Calculated properties

Formula & Symmetry & Method & Volume per atom [Å3/atom] & experiment \\
\hline
TlPb₃SeS₃ & Pm3̄m, no. 221 & r²SCAN & 27 & - \\
LiTaOF₄ & P1, no. 1 & r²SCAN & 13 & - \\
YCuPb & P6₃mc, no. 186 & GGA-PBEsol & 22 & - \\
CsTh₂S₆ & Imm2, no. 44 & r2SCAN+rVV10 & 27 & - \\
Tl2MgSe2 & P-3m1 & r²SCAN & 28 & - \\
LiSi & I4₁/a, no. 88 & r²SCAN & 16 & volume 15.70 Å³/atom (293 K, diffraction) \\
NaLaCo₄B₄ & P4/mmm, no. 123 & r²SCAN & 13 & - \\
Na₂MgSn₅ & I4̄2d, no. 122 & r²SCAN & 30 & - \\
MgInCl3 & Pnma & r2SCAN+rVV10 & 24 & - \\
Li₂SbO(BO₃) & Cc, no. 9 & r²SCAN & 14 & - \\
MgIBr & P3m1, no. 156 & r2SCAN+rVV10 & 30 & - \\
KInCl3F & P-6c2 & r²SCAN & 31 & - \\